Relaxed structures from a DFT study of Gd on Ba's site in BaTiO3 (R3m)

They can include metastable forms and reference structures, such as a clean host or a free molecule. Learned potentials proposed many of the starting structures, and made any amorphous part.

A periodic cell (Ba11GdO36Ti12, charge +1), relaxed in r2SCAN with forces of up to 0.14 eV/Å left:
60
Lattice="-5.6797 6.5584 -4.6628 2.8399 8.198 4.6628 5.6797 6.5584 -4.6628" pbc="T T T"
Ba 0.022 9.845 -6.971
O -2.848 9.807 -6.881
O 2.847 9.843 -6.935
O -1.414 12.321 -6.899
O 1.357 12.352 -6.942
O -0.022 14.752 -6.889
O 1.471 17.25 -6.887
Ti -0.014 13.129 -5.954
Ba 2.846 11.488 -4.662
O -2.988 6.557 -4.575
Ba 0.011 6.56 -4.643
O 2.852 6.571 -4.558
O -1.442 9.013 -4.559
O 1.381 9.038 -4.557
O -0.003 11.44 -4.564
Ba -2.845 11.48 -4.639
O 1.463 13.974 -4.565
O 4.242 13.959 -4.562
Ba 0.007 16.407 -4.627
O 2.857 16.416 -4.551
O 4.247 9.027 -4.549
O -1.445 13.951 -4.544
Ti 5.652 9.783 -3.584
Ti 0.039 9.852 -3.552
Ti 2.856 14.739 -3.572
Ba 0.031 3.284 -2.316
O -1.416 5.768 -2.258
Ba -2.84 8.197 -2.314
Ba 2.841 8.2 -2.306
Ba 0.044 13.109 -2.336
Ba 5.702 13.099 -2.321
O 1.395 5.775 -2.222
O -0.002 8.176 -2.215
O -1.436 10.713 -2.215
O 1.445 10.669 -2.241
O 4.23 10.674 -2.218
O 2.855 13.103 -2.232
O 1.398 15.589 -2.22
O 4.34 15.592 -2.227
O -2.819 13.201 -2.104
O -1.456 15.53 -2.131
Ti 0.012 6.562 -1.235
Ti -2.824 11.444 -1.205
Ti 2.873 11.483 -1.232
Ti 5.722 16.335 -1.18
Ti 0.071 16.414 -1.196
Gd -2.509 14.635 -0.256
Ba 0.015 9.839 0.018
O 1.309 2.349 0.095
O 0.001 4.86 0.099
O 1.439 7.397 0.137
O 2.84 9.83 0.133
O 1.365 12.345 0.082
O 4.303 12.332 0.098
O 7.113 12.397 0.105
O -1.478 12.455 0.106
Ti 2.865 8.199 1.101
Ti 5.73 13.148 1.093
Ti 0.031 13.073 1.158
O 1.487 9.011 2.571

A periodic cell (Ba11GdO36Ti12, charge +1), relaxed in r2SCAN with forces of up to 0.17 eV/Å left:
60
Lattice="-5.6797 6.5584 -4.6628 2.8399 8.198 4.6628 5.6797 6.5584 -4.6628" pbc="T T T"
O 1.331 12.32 -6.991
O -0.03 14.734 -6.948
O 1.424 17.232 -6.916
Ti -0.036 13.102 -5.998
Ba 2.814 11.442 -4.702
O -3.03 6.595 -4.64
O 2.849 6.594 -4.613
O -1.448 8.996 -4.596
O 1.369 9.015 -4.598
O 4.248 9.011 -4.613
O -0.027 11.415 -4.603
O 1.432 13.947 -4.611
O 4.206 13.947 -4.602
O 2.813 16.425 -4.601
Ti -0.019 9.8 -3.61
Ti 5.642 9.766 -3.625
Ti 2.828 14.666 -3.578
Ba 0.001 13.062 -2.371
O 2.823 3.297 -2.342
O 1.37 5.748 -2.274
O -1.444 5.753 -2.302
O 4.248 5.757 -2.283
Ba -2.869 8.161 -2.349
Ba 2.822 8.165 -2.346
O -1.467 10.671 -2.253
O 1.426 10.652 -2.263
O 4.197 10.653 -2.262
O 2.821 13.104 -2.299
Ba 5.66 13.059 -2.343
O 1.332 15.569 -2.255
O 4.295 15.572 -2.266
Ba 2.822 17.991 -2.331
O -0.022 8.155 -2.25
O -2.843 13.178 -2.185
O -1.508 15.535 -2.161
Ti -0.021 6.524 -1.275
Ti 2.826 11.422 -1.264
Ti -2.861 11.364 -1.222
Ti 5.689 16.231 -1.156
Ti -0.025 16.277 -1.178
Gd -2.697 14.48 -0.292
O 1.343 2.449 0.048
Ba 2.816 4.888 -0.017
Ba -0.022 9.8 -0.002
Ba 5.651 9.8 -0.002
O 1.345 12.337 0.034
O 4.296 12.32 0.045
O -1.497 12.446 0.037
O 7.142 12.475 0.05
Ba 2.822 14.716 -0.01
O -0.035 4.875 0.059
O 1.412 7.376 0.088
O 4.211 7.389 0.077
O 2.807 9.828 0.083
Ti 2.822 8.158 1.066
Ti 5.675 13.018 1.137
Ti -0.004 13.001 1.152
Ba 2.826 11.441 2.319
O -0.029 11.504 2.302
O 1.452 8.967 2.513

A periodic cell (Ba11GdO36Ti12, charge +1), relaxed in r2SCAN with forces of up to 0.20 eV/Å left:
60
Lattice="-5.6797 6.5584 -4.6628 2.8399 8.198 4.6628 5.6797 6.5584 -4.6628" pbc="T T T"
Ba -0.002 9.843 -6.99
O -2.849 9.791 -6.899
O 2.854 9.782 -6.905
O -1.391 12.309 -6.908
O 1.397 12.309 -6.914
O 0.006 14.73 -6.91
O 1.456 17.249 -6.892
Ti 0.004 13.107 -5.965
Ba 2.854 11.471 -4.679
O 2.97 6.544 -4.568
O -2.94 6.55 -4.566
O 4.333 8.933 -4.58
O -4.306 8.963 -4.567
O -1.406 9.015 -4.564
O 1.419 9.009 -4.57
O 0.01 11.432 -4.57
O -1.442 13.962 -4.554
O 1.454 13.962 -4.582
O 4.234 13.964 -4.578
O 2.839 16.408 -4.566
O 1.469 18.97 -4.576
Ti 0.012 9.835 -3.579
Ti 5.677 9.783 -3.597
Ti 2.835 14.722 -3.582
Ba 0.003 3.31 -2.352
O -1.4 5.774 -2.256
O 1.412 5.779 -2.257
Ba -2.842 8.192 -2.331
Ba 2.854 8.191 -2.326
Ba 0.005 13.109 -2.344
O 2.84 13.095 -2.258
Ba 5.666 13.088 -2.346
O 0.005 8.181 -2.234
O -1.444 10.702 -2.236
O 1.447 10.665 -2.245
O 4.218 10.659 -2.247
O 1.362 15.578 -2.232
O 4.313 15.57 -2.23
O -2.843 13.195 -2.123
O -1.496 15.538 -2.101
Ti 0 6.556 -1.265
Ti 2.836 11.469 -1.257
Ti -2.838 11.439 -1.211
Ti 0.004 16.397 -1.216
Ti 5.663 16.393 -1.226
Ba 2.839 4.921 0.002
Ba 5.672 9.847 0.012
Ba 0.001 9.851 0.007
Ba 2.841 14.741 -0.005
O 0 4.859 0.082
O 1.437 7.397 0.113
O 2.837 9.832 0.115
O 1.361 12.343 0.072
O 4.323 12.339 0.073
O -1.46 12.407 0.09
Ti 2.84 8.196 1.068
Ti -0.037 13.143 1.073
Ti 5.711 13.137 1.079
O 1.484 8.973 2.546
Gd 2.811 8.14 4.325

A periodic cell (Ba25GdO78Ti26, charge +1), relaxed in r2SCAN:
130
Lattice="-2.8399 11.4772 -4.6628 -8.5196 -1.6396 -9.3255 -5.6797 6.5584 9.3255" pbc="T T T"
O -9.913 4.116 -11.554
O -9.998 9.05 -11.594
Ti -11.372 9.838 -10.609
Ba -8.532 8.196 -9.313
O -8.514 3.223 -9.236
O -9.96 5.741 -9.221
O -11.36 8.159 -9.227
O -12.805 10.666 -9.227
O -9.906 10.674 -9.229
O -7.117 10.662 -9.225
O -14.196 13.083 -9.219
Ti -8.538 1.581 -8.24
Ti -11.359 6.55 -8.238
Ti -8.51 11.464 -8.242
Ba -8.522 4.903 -6.99
Ba -11.351 9.827 -6.996
Ba -5.672 9.831 -6.977
O -8.535 -0.024 -6.904
O -9.966 2.461 -6.892
O -7.06 2.459 -6.899
O -11.36 4.884 -6.882
O -5.676 4.894 -6.889
O -12.804 7.386 -6.881
O -9.912 7.387 -6.883
O -7.12 7.382 -6.891
O -8.515 9.806 -6.89
O -12.739 12.302 -6.888
O -9.944 12.305 -6.886
Ti -11.353 3.266 -5.907
Ti -5.68 3.27 -5.911
Ti -8.509 8.191 -5.905
Ti -11.332 13.105 -5.912
Ba -8.509 1.631 -4.657
Ba -14.188 11.473 -4.652
Ba -8.504 11.468 -4.651
O -5.665 1.614 -4.551
O -9.901 4.107 -4.558
O -7.109 4.109 -4.563
O -4.219 4.124 -4.554
Ba -11.348 6.55 -4.648
Ba -5.674 6.565 -4.65
O -12.752 9.034 -4.559
O -7.04 9.042 -4.562
O -4.219 9.133 -4.56
O -11.357 11.453 -4.557
O -9.924 13.945 -4.553
O -12.848 13.975 -4.566
O -15.684 14.084 -4.556
O -8.511 6.53 -4.549
O -9.959 9.027 -4.549
O -5.646 11.477 -4.546
Ti -8.496 4.906 -3.579
Ti -2.83 4.903 -3.562
Ti -11.352 9.841 -3.579
Ti -5.634 9.87 -3.577
Ti -14.196 14.744 -3.534
Ba -11.321 3.255 -2.335
Ba -5.655 3.267 -2.317
Ba -14.188 8.192 -2.316
Ba -8.499 8.201 -2.327
Ba -2.843 8.201 -2.312
O -14.225 13.111 -2.255
Ba -11.362 13.114 -2.322
Ba -5.683 13.111 -2.316
O -12.787 15.6 -2.252
O -4.184 0.819 -2.225
O -8.504 3.247 -2.226
O -2.8 3.234 -2.233
O -9.986 5.735 -2.21
O -7.074 5.746 -2.226
O -4.276 5.74 -2.223
O -11.385 8.143 -2.216
O -5.661 8.162 -2.231
O -12.808 10.681 -2.228
O -9.923 10.661 -2.221
O -7.127 10.676 -2.22
O -4.249 10.675 -2.237
O -8.53 13.089 -2.218
O -12.819 5.684 -2.114
Ti -2.802 1.61 -1.202
Ti -11.319 6.565 -1.204
Ti -5.67 6.55 -1.246
Ti -14.206 11.459 -1.237
Ti -8.523 11.473 -1.241
Gd -13.951 4.8 -0.275
Ba -8.51 4.911 0.014
Ba -2.837 4.91 0.012
Ba -11.369 9.832 0.012
Ba -5.679 9.828 0.009
Ba -8.52 14.748 0.019
O -1.407 2.438 0.118
O -4.284 2.469 0.111
O -11.521 4.901 0.102
O -5.686 4.886 0.11
O -12.876 7.268 0.098
O -9.953 7.365 0.107
O -7.14 7.387 0.107
O -4.239 7.382 0.111
O -8.531 9.796 0.11
O -12.765 12.309 0.098
O -9.973 12.307 0.113
O -7.081 12.308 0.119
O -11.373 14.725 0.097
Ti -5.676 3.272 1.092
Ti -8.514 8.2 1.104
Ti -11.374 13.11 1.084
Ti -5.668 13.106 1.083
Ba -11.369 6.555 2.348
Ba -5.679 6.551 2.346
Ba -8.52 11.477 2.342
O -7.137 4.111 2.447
O -4.242 4.11 2.445
O -8.523 6.526 2.443
O -9.954 9.027 2.44
O -7.078 9.024 2.437
O -5.68 11.449 2.439
O -9.902 13.99 2.445
O -7.119 13.983 2.456
O -8.494 16.465 2.559
Ti -8.526 4.916 3.428
Ti -5.672 9.84 3.422
Ti -8.508 14.726 3.46
Ba -8.516 8.195 4.679
O -7.077 5.747 4.799
O -4.279 5.745 4.794
O -5.679 8.168 4.801
O -7.12 10.684 4.765
O -8.511 13.129 4.77
Ti -5.664 6.549 5.762
O -7.015 7.336 7.252

A periodic cell (Ba11GdO36Ti12, charge +1), relaxed in r2SCAN with forces of up to 0.18 eV/Å left:
60
Lattice="-5.6797 6.5584 -4.6628 2.8399 8.198 4.6628 5.6797 6.5584 -4.6628" pbc="T T T"
Ba -0.008 9.848 -6.985
O -2.856 9.809 -6.909
O 2.842 9.798 -6.921
O -1.408 12.326 -6.906
O 1.373 12.33 -6.921
O -0.009 14.751 -6.916
O 1.444 17.265 -6.898
Ti -0.014 13.126 -5.966
Ba 2.835 11.485 -4.679
O -2.989 6.57 -4.566
O 2.909 6.576 -4.556
O -1.424 9.029 -4.566
O 1.394 9.035 -4.57
O 4.286 9.004 -4.575
O -0.008 11.452 -4.57
O 1.447 13.987 -4.584
O 4.22 13.983 -4.583
O 2.83 16.453 -4.578
Ti -0.004 9.846 -3.582
Ti 5.664 9.792 -3.604
Ti 2.834 14.71 -3.562
Ba 0.014 13.114 -2.352
Ba -0.003 3.312 -2.341
O -1.417 5.786 -2.265
Ba -2.852 8.209 -2.328
Ba 2.841 8.21 -2.328
O 2.835 13.132 -2.271
Ba 5.67 13.112 -2.342
O 1.394 5.786 -2.249
O -0.006 8.193 -2.236
O -1.448 10.716 -2.234
O 1.439 10.685 -2.241
O 4.211 10.689 -2.238
O 1.356 15.595 -2.232
O 4.307 15.59 -2.237
O -2.835 13.215 -2.149
O -1.492 15.549 -2.115
Ti -0.008 6.565 -1.261
Ti 2.834 11.468 -1.251
Ti -2.849 11.414 -1.201
Ti 0.001 16.419 -1.221
Ti 5.672 16.398 -1.224
Ba 2.829 4.933 0.01
Ba -0.016 9.855 0.005
Ba 5.671 9.862 0.011
Ba 2.834 14.768 -0.01
O 1.359 2.439 0.083
O -0.013 4.89 0.081
O 1.427 7.42 0.11
O 4.226 7.429 0.103
O 2.824 9.866 0.115
O 1.344 12.367 0.071
O 4.308 12.358 0.076
O -1.492 12.462 0.08
O 7.146 12.462 0.075
Ti 2.833 8.203 1.074
Ti -0.033 13.157 1.083
Ti 5.701 13.167 1.073
O 1.481 8.992 2.565
Gd 2.893 8.062 4.33

A periodic cell (Ba11GdO36Ti12, charge +1), relaxed in r2SCAN with forces of up to 0.20 eV/Å left:
60
Lattice="-5.6797 6.5584 -4.6628 2.8399 8.198 4.6628 5.6797 6.5584 -4.6628" pbc="T T T"
Ba -0.027 9.841 -6.976
O -2.845 9.849 -6.923
O 2.846 9.794 -6.891
O -1.359 12.343 -6.93
O 1.418 12.319 -6.903
O 0.025 14.745 -6.898
O 1.445 17.263 -6.87
Ti 0.014 13.126 -5.951
Ba -0.018 6.555 -4.651
O -2.858 6.579 -4.562
O 2.994 6.55 -4.571
O 4.367 8.904 -4.571
O -4.251 9.032 -4.551
O 1.432 9.012 -4.562
O 0.017 11.439 -4.564
Ba -2.843 11.478 -4.646
Ba 2.855 11.475 -4.645
O 1.447 13.965 -4.566
O 4.228 13.97 -4.564
O 1.476 19.013 -4.565
O -1.38 9.043 -4.543
O -1.449 13.963 -4.54
O 2.83 16.417 -4.549
Ti -0.004 9.848 -3.563
Ti 5.69 9.786 -3.582
Ti 2.821 14.735 -3.567
Ba -0.027 3.288 -2.315
O 1.423 5.775 -2.258
Ba -2.837 8.202 -2.314
Ba 2.849 8.204 -2.311
Ba -0.018 13.118 -2.316
Ba 5.626 13.079 -2.339
O -1.388 5.772 -2.228
O 0.009 8.179 -2.213
O -1.452 10.713 -2.223
O 1.434 10.671 -2.224
O 4.212 10.658 -2.237
O 2.823 13.105 -2.241
O 1.348 15.6 -2.23
O 4.292 15.58 -2.216
O -2.86 13.2 -2.103
O -1.485 15.57 -2.094
Ti -0.012 6.565 -1.239
Ti -2.853 11.447 -1.196
Ti 2.81 11.469 -1.248
Ti -0.045 16.344 -1.181
Ti 5.625 16.403 -1.202
Gd 8.208 14.63 -0.251
Ba -0.012 9.85 0.021
Ba 5.66 9.84 0.027
O -0.005 4.864 0.094
O 1.435 7.385 0.128
O 2.826 9.83 0.136
O 1.369 12.334 0.09
O 4.312 12.339 0.087
O -1.446 12.408 0.113
Ti 2.819 8.194 1.096
Ti -0.049 13.152 1.086
Ti 5.647 13.074 1.158
O 1.454 8.968 2.535

A periodic cell (Ba11GdO36Ti12, charge +1), relaxed in HSE06 with forces of up to 0.13 eV/Å left:
60
Lattice="-5.6797 6.5584 -4.6628 2.8399 8.198 4.6628 5.6797 6.5584 -4.6628" pbc="T T T"
Ba 0.027 9.846 -6.99
O -2.844 9.777 -6.863
O 2.857 9.825 -6.914
O -1.419 12.33 -6.879
O 1.337 12.352 -6.914
O -0.03 14.743 -6.881
O 1.49 17.266 -6.862
Ti -0.031 13.134 -5.983
Ba 2.842 11.475 -4.679
Ba 0.014 16.413 -4.658
O -2.98 6.538 -4.545
O 2.857 6.573 -4.543
O -1.429 9.019 -4.541
O 1.364 9.047 -4.542
O 4.255 9.028 -4.535
O -0.009 11.426 -4.549
O -1.447 13.962 -4.527
O 1.479 13.982 -4.549
O 4.227 13.963 -4.546
O 2.859 16.402 -4.533
Ti 0.019 9.848 -3.601
Ti 5.642 9.782 -3.617
Ti 2.857 14.742 -3.609
Ba 0.042 13.106 -2.356
Ba 0.033 3.283 -2.332
Ba -2.849 8.194 -2.34
Ba 2.83 8.205 -2.325
Ba 5.703 13.104 -2.337
O -1.409 5.773 -2.237
O 1.377 5.78 -2.202
O -0.007 8.165 -2.198
O -1.443 10.716 -2.193
O 1.458 10.678 -2.215
O 4.225 10.678 -2.203
O 2.854 13.086 -2.22
O 1.384 15.593 -2.196
O 4.357 15.598 -2.206
O -2.809 13.18 -2.092
O -1.435 15.536 -2.113
Ti 0 6.564 -1.275
Ti 2.868 11.477 -1.282
Ti -2.82 11.441 -1.228
Ti 0.064 16.412 -1.224
Ti 5.728 16.359 -1.236
Gd -2.537 14.635 -0.258
Ba 2.831 4.918 0.002
Ba 0.019 9.826 0.006
Ba 2.863 14.757 -0.002
O 1.305 2.364 0.117
O -0.001 4.846 0.114
O 4.325 12.342 0.117
O -1.455 12.44 0.129
O 1.355 12.351 0.103
O 7.119 12.422 0.129
O 1.458 7.401 0.159
O 2.849 9.815 0.154
Ti 5.726 13.173 1.047
Ti 2.866 8.195 1.076
Ti 0.029 13.085 1.11
O 1.485 9.014 2.587

A periodic cell (Ba11GdO36Ti12, net moment 1 μB), relaxed in HSE06 with forces of up to 0.13 eV/Å left:
60
Lattice="-5.6797 6.5584 -4.6628 2.8399 8.198 4.6628 5.6797 6.5584 -4.6628" pbc="T T T"
O 2.847 9.761 -6.868
O 1.417 12.312 -6.88
O -1.342 12.353 -6.909
O 0.042 14.74 -6.893
O 1.466 17.234 -6.863
Ti 0.03 13.12 -5.984
Ba 2.87 11.473 -4.68
Ba -0.001 16.393 -4.65
O 2.985 6.575 -4.572
O 4.384 8.929 -4.571
O -4.253 9.028 -4.561
O 0.027 11.447 -4.557
O 1.468 13.972 -4.57
O 2.838 16.398 -4.554
O -2.904 6.506 -4.543
O 1.425 9.025 -4.541
O -1.342 9.066 -4.543
O 4.219 13.972 -4.549
Ti 5.708 9.774 -3.62
Ti 0.023 9.853 -3.607
Ti 2.814 14.744 -3.595
O 2.839 3.378 -2.366
Ba 5.655 13.077 -2.378
O 1.4 5.798 -2.256
Ba -2.818 8.187 -2.34
Ba 2.863 8.188 -2.341
Ba -0.009 13.128 -2.34
O 1.382 15.578 -2.258
Ba 2.827 18.032 -2.338
O -1.377 5.777 -2.216
O 0.005 8.175 -2.212
O -1.449 10.705 -2.22
O 1.449 10.677 -2.212
O 4.203 10.662 -2.229
O 2.823 13.084 -2.242
O 4.293 15.576 -2.199
O -2.875 13.122 -2.142
Ti 0.023 6.579 -1.278
Ti 2.837 11.471 -1.291
Ti -2.836 11.428 -1.24
Ti 0.005 16.357 -1.169
Ti 5.641 16.361 -1.234
Ba 2.846 4.93 -0.028
Ba 0.01 9.832 0.007
Ba 2.838 14.741 -0.007
O 0.013 4.834 0.103
O 1.44 7.381 0.113
O 4.233 7.415 0.114
O 2.837 9.824 0.117
O 1.354 12.335 0.11
O -1.455 12.379 0.113
O 4.314 12.36 0.052
O 7.153 12.446 0.079
Ti 2.871 8.221 1.069
Ti 5.686 13.047 1.101
Ti -0.039 13.136 1.054
Ba 2.835 11.478 2.314
O 4.057 8.928 2.521
O 1.399 8.961 2.508
Gd 2.632 8.078 4.319

A periodic cell (Ba11GdO36Ti12, charge +1), relaxed in DD-RSH-CAM with forces of up to 0.15 eV/Å left:
60
Lattice="-5.6797 6.5584 -4.6628 2.8399 8.198 4.6628 5.6797 6.5584 -4.6628" pbc="T T T"
Ba 0.028 9.845 -6.991
O -2.843 9.769 -6.857
O 2.86 9.823 -6.912
O -1.42 12.334 -6.882
O 1.326 12.355 -6.911
O -0.034 14.738 -6.884
O 1.498 17.271 -6.854
Ti -0.038 13.136 -5.988
Ba 2.84 11.474 -4.681
Ba 0.017 16.416 -4.661
O -2.976 6.533 -4.541
O 2.86 6.572 -4.546
O -1.427 9.019 -4.541
O 4.257 9.025 -4.538
O 1.357 9.051 -4.538
O -0.013 11.419 -4.547
O -1.45 13.964 -4.527
O 1.486 13.987 -4.547
O 4.223 13.964 -4.545
O 2.861 16.397 -4.531
Ti 0.013 9.847 -3.604
Ti 5.636 9.778 -3.62
Ti 2.859 14.744 -3.613
Ba 0.043 13.106 -2.36
Ba 0.038 3.285 -2.336
Ba -2.85 8.195 -2.341
Ba 2.824 8.206 -2.328
Ba 5.705 13.102 -2.341
O -1.408 5.773 -2.234
O 1.368 5.784 -2.2
O -0.01 8.159 -2.197
O -1.448 10.716 -2.189
O 1.461 10.682 -2.213
O 4.219 10.678 -2.203
O 2.854 13.079 -2.219
O 1.38 15.594 -2.192
O 4.366 15.601 -2.202
O -2.805 13.173 -2.09
O -1.43 15.537 -2.11
Ti -0.006 6.565 -1.281
Ti 2.867 11.477 -1.288
Ti -2.817 11.444 -1.227
Ti 0.064 16.411 -1.225
Ti 5.733 16.363 -1.239
Gd -2.538 14.634 -0.256
Ba 2.828 4.917 -0.001
Ba 0.02 9.825 0.004
Ba 2.866 14.757 -0.007
O 1.3 2.366 0.123
O -0.002 4.835 0.117
O 4.336 12.346 0.118
O -1.447 12.437 0.133
O 1.351 12.354 0.108
O 7.119 12.428 0.134
O 1.465 7.403 0.161
O 2.853 9.808 0.155
Ti 5.729 13.181 1.042
Ti 2.866 8.196 1.074
Ti 0.03 13.088 1.108
O 1.482 9.017 2.582

A periodic cell (Ba11GdO36Ti12, net moment 1 μB), relaxed in DD-RSH-CAM with forces of up to 0.13 eV/Å left:
60
Lattice="-5.6797 6.5584 -4.6628 2.8399 8.198 4.6628 5.6797 6.5584 -4.6628" pbc="T T T"
O 2.849 9.754 -6.864
O 1.417 12.314 -6.886
O -1.331 12.358 -6.914
O 0.045 14.733 -6.896
O 1.469 17.234 -6.862
Ti 0.035 13.119 -5.993
Ba 2.871 11.472 -4.695
O 2.986 6.569 -4.573
O 4.393 8.926 -4.568
O -4.258 9.017 -4.564
O 0.03 11.441 -4.554
O 1.467 13.973 -4.57
O 2.837 16.395 -4.553
O -2.902 6.496 -4.537
O 1.423 9.029 -4.541
O -1.334 9.068 -4.533
O 4.208 13.977 -4.54
Ti 5.715 9.767 -3.624
Ti 0.027 9.854 -3.61
Ti 2.801 14.751 -3.593
O 2.843 3.39 -2.364
Ba 5.653 13.082 -2.383
Ba -2.812 8.187 -2.336
Ba 2.862 8.182 -2.349
Ba -0.01 13.127 -2.345
O 1.385 15.576 -2.264
Ba 2.826 18.036 -2.339
O -1.364 5.783 -2.208
O 1.393 5.803 -2.246
O 0.008 8.176 -2.205
O -1.452 10.71 -2.21
O 1.452 10.678 -2.216
O 4.196 10.663 -2.23
O 2.821 13.071 -2.244
O 4.294 15.581 -2.196
O -2.875 13.116 -2.135
Ti 0.027 6.59 -1.274
Ti 2.834 11.467 -1.298
Ti -2.84 11.43 -1.241
Ti 0.001 16.357 -1.166
Ti 5.638 16.36 -1.235
Ba 2.851 4.934 -0.03
Ba 0.007 9.832 0.009
Ba 5.677 9.84 0.006
Ba 2.838 14.741 -0.011
O 0.014 4.822 0.111
O 1.446 7.387 0.117
O 4.229 7.418 0.112
O 2.834 9.816 0.117
O 1.348 12.333 0.114
O -1.448 12.382 0.117
O 4.315 12.362 0.053
O 7.142 12.45 0.08
Ti 2.878 8.223 1.068
Ti 5.676 13.049 1.096
Ti -0.04 13.134 1.055
Ba 2.833 11.484 2.308
O 4.054 8.923 2.516
O 1.395 8.965 2.512
Gd 2.624 8.078 4.313

A periodic cell (Ba11GdO36Ti12, charge +1), relaxed in HSE06:
60
Lattice="-5.6797 6.5584 -4.6628 2.8399 8.198 4.6628 5.6797 6.5584 -4.6628" pbc="T T T"
Ba -0.02 9.844 -6.993
O -2.856 9.822 -6.9
O 2.843 9.767 -6.864
O -1.342 12.343 -6.901
O 1.416 12.33 -6.881
O 0.027 14.735 -6.882
O 1.456 17.268 -6.85
Ti 0.025 13.128 -5.977
Ba 2.855 11.475 -4.671
O 4.377 8.909 -4.551
O 1.459 13.974 -4.551
O 2.985 6.533 -4.537
O -2.861 6.572 -4.544
O -4.255 9.038 -4.528
O 1.427 9.014 -4.543
O -1.366 9.051 -4.532
O 0.022 11.426 -4.548
O 4.214 13.976 -4.544
O 2.835 16.404 -4.534
O 1.461 19 -4.532
Ti 0.009 9.842 -3.608
Ti 5.701 9.78 -3.618
Ti 2.827 14.739 -3.605
Ba 5.636 13.079 -2.356
Ba -2.832 8.207 -2.335
Ba 2.85 8.195 -2.324
Ba -0.02 13.122 -2.345
O -1.376 5.781 -2.209
O 1.412 5.777 -2.237
O 0.006 8.168 -2.198
O -1.466 10.722 -2.2
O 1.439 10.676 -2.207
O 4.193 10.668 -2.211
O 2.819 13.087 -2.225
O 1.325 15.607 -2.208
O 4.297 15.58 -2.192
O -2.866 13.18 -2.095
O -1.486 15.575 -2.073
Ti 0.001 6.566 -1.281
Ti 2.809 11.468 -1.286
Ti -2.854 11.447 -1.228
Ti -0.05 16.372 -1.235
Ti 5.626 16.402 -1.236
Gd 8.234 14.629 -0.266
Ba 2.84 4.924 0
Ba 5.661 9.835 0.001
Ba -0.007 9.851 0.012
Ba 2.818 14.753 -0.008
O -0.009 4.841 0.112
O 1.44 7.391 0.141
O 4.216 7.415 0.15
O 1.344 12.348 0.112
O 4.326 12.349 0.109
O -1.446 12.426 0.125
O 2.819 9.818 0.154
Ti -0.049 13.176 1.043
Ti 2.812 8.195 1.067
Ti 5.652 13.094 1.105
Ba 2.805 11.486 2.324
O 1.434 8.969 2.551

A periodic cell (Ba11GdO36Ti12, charge +1), relaxed in DD-RSH-CAM:
60
Lattice="-5.6797 6.5584 -4.6628 2.8399 8.198 4.6628 5.6797 6.5584 -4.6628" pbc="T T T"
Ba -0.022 9.842 -6.993
O -2.859 9.818 -6.896
O 2.841 9.757 -6.857
O -1.33 12.348 -6.9
O 1.418 12.335 -6.884
O 0.031 14.731 -6.883
O 1.462 17.267 -6.848
Ti 0.033 13.13 -5.982
Ba 2.861 11.476 -4.676
O 1.463 13.976 -4.552
O 2.981 6.527 -4.533
O -2.864 6.571 -4.546
O 4.383 8.909 -4.546
O -4.257 9.036 -4.53
O 1.426 9.015 -4.544
O -1.356 9.056 -4.527
O 0.028 11.419 -4.548
O 4.208 13.979 -4.541
O 2.835 16.399 -4.532
O 1.453 18.997 -4.528
Ti 0.018 9.842 -3.612
Ti 5.705 9.776 -3.621
Ti 2.827 14.742 -3.61
Ba -0.021 13.123 -2.352
Ba 5.634 13.075 -2.361
Ba -2.824 8.211 -2.337
Ba 2.854 8.195 -2.325
O -1.367 5.788 -2.208
O 1.412 5.777 -2.234
O 0.012 8.162 -2.197
O -1.472 10.728 -2.192
O 1.442 10.678 -2.207
O 4.185 10.67 -2.205
O 2.817 13.08 -2.225
O 1.316 15.61 -2.205
O 4.3 15.581 -2.19
O -2.87 13.174 -2.093
O -1.484 15.578 -2.077
Ti 0.008 6.569 -1.285
Ti 2.807 11.469 -1.291
Ti -2.855 11.45 -1.229
Ti -0.056 16.374 -1.237
Ti 5.625 16.4 -1.236
Gd 8.233 14.628 -0.263
Ba 2.845 4.924 -0.002
Ba 5.66 9.836 -0.001
Ba -0.008 9.853 0.009
Ba 2.814 14.753 -0.014
O -0.008 4.829 0.116
O 1.44 7.393 0.141
O -1.447 12.433 0.128
O 1.332 12.353 0.112
O 4.328 12.353 0.114
O 4.207 7.42 0.153
O 2.812 9.811 0.155
Ti -0.053 13.184 1.038
Ti 2.809 8.197 1.065
Ti 5.65 13.094 1.104
Ba 2.8 11.488 2.318
O 1.428 8.968 2.555

A periodic cell (Ba11GdO36Ti12, charge +1), relaxed in HSE06 with forces of up to 0.17 eV/Å left:
60
Lattice="-5.6797 6.5584 -4.6628 2.8399 8.198 4.6628 5.6797 6.5584 -4.6628" pbc="T T T"
Ba 0.02 9.848 -6.982
O -2.848 9.786 -6.868
O 2.852 9.831 -6.925
O -1.42 12.325 -6.883
O 1.348 12.351 -6.923
O -0.027 14.748 -6.881
O 1.487 17.266 -6.869
Ti -0.025 13.131 -5.984
Ba 0.016 6.557 -4.655
Ba 2.846 11.482 -4.675
O -2.993 6.542 -4.557
O 2.844 6.575 -4.55
O -0.006 11.425 -4.558
O 1.476 13.982 -4.554
Ba 0.011 16.411 -4.642
O -1.433 9.017 -4.546
O 1.37 9.045 -4.547
O 4.249 9.035 -4.54
O -1.451 13.961 -4.526
O 4.231 13.966 -4.547
O 2.861 16.408 -4.535
Ti 5.646 9.779 -3.614
Ti 0.028 9.85 -3.588
Ti 2.856 14.742 -3.602
Ba 0.052 13.099 -2.357
Ba 0.033 3.284 -2.326
Ba -2.845 8.195 -2.329
Ba 2.835 8.201 -2.318
Ba 5.704 13.101 -2.329
O -1.41 5.775 -2.247
O 1.378 5.783 -2.206
O -0.007 8.169 -2.204
O -1.445 10.722 -2.195
O 1.452 10.674 -2.226
O 4.223 10.678 -2.207
O 2.854 13.09 -2.226
O 1.384 15.591 -2.2
O 4.356 15.598 -2.211
O -2.807 13.192 -2.08
O -1.444 15.527 -2.103
Ti 0.004 6.566 -1.265
Ti 2.869 11.479 -1.27
Ti -2.823 11.444 -1.218
Ti 5.731 16.345 -1.219
Ti 0.07 16.413 -1.214
Gd -2.487 14.619 -0.286
Ba 2.832 4.92 0.008
Ba 0.018 9.83 0.009
O 1.306 2.354 0.11
O -0.002 4.848 0.105
O 2.842 9.818 0.149
O 1.353 12.349 0.097
O 4.314 12.338 0.107
O 7.112 12.413 0.122
O -1.465 12.456 0.123
O 1.451 7.404 0.155
Ti 2.865 8.197 1.084
Ti 0.03 13.077 1.127
Ti 5.725 13.163 1.055
O 1.488 9.012 2.59
